We ran PBE on La₂MgTiO₆ (No. 14) and found that its formation energy is -3.25 eV per atom.
We ran revPBE+D3 on LaSbS₂Br₂ (No. 14) and found that its volume is 26.7 Å³ per atom. In experiments on LaSbS2Br2 (P21/c), the volume is 28.48 Å³/atom (diffraction).
We ran PBEsol, under hydrostatic pressure on scheelite-type BaWO₄ and found that its bulk modulus is 62 GPa. As measured, BaWO4 (I41/a) has a bulk modulus of 57 GPa.
When defect chalcopyrite CdGa₂S₄ is calculated with r2SCAN+D4, the formation energy is -0.85 eV per atom.